How well do first-principles methods describe BiO(IO3) (Pca21)?

Band gap: lab: 3.17 eV (optical gap, powder, indirect, hydrothermal 72 h, 52 nm crystallites, diffuse reflectance Tauc plot); 3.13 eV (optical gap, orthorhombic, powder, indirect, Tauc plot, UV-vis diffuse reflectance) | calculated: G₀W₀@r2SCAN, on the r2SCAN+rVV10 structure 3.91 eV; DFT-HSE06 3.60 eV; BEEF-vdW 2.60 eV; HSE06 with spin-orbit coupling, on the r2SCAN+rVV10 structure 3.30 eV; B3LYP, on the r2SCAN+rVV10 structure 3.96 eV; PBEsol with ACBN0's U's, on the r2SCAN+rVV10 structure 3.13 eV; BLYP 2.64 eV; DFT-r2SCAN 2.89 eV; r2SCAN+rVV10 2.77 eV; r2SCAN+D4 2.85 eV; DFT-PBE 2.45 eV; AM05 2.41 eV; rev-vdW-DF2 2.28 eV; PBE0 4.52 eV
Volume: lab: 14.96 Å³/atom (296 K, diffraction) | calculated: DFT-r2SCAN 15.07 Å³/atom; optB86b-vdW 14.87 Å³/atom; rev-vdW-DF2 14.94 Å³/atom; vdW-DF2 16.43 Å³/atom; DFT (LDA) 14.03 Å³/atom; r2SCANh 15 Å³/atom; DFT-PBEsol 14.62 Å³/atom; PBE0 15.22 Å³/atom; HSEsol 14.47 Å³/atom; DFT-HSE06 15.13 Å³/atom; HSE06+D3 14.47 Å³/atom; LAK 15.8 Å³/atom; BLYP 16.88 Å³/atom; DFT-PBE 15.62 Å³/atom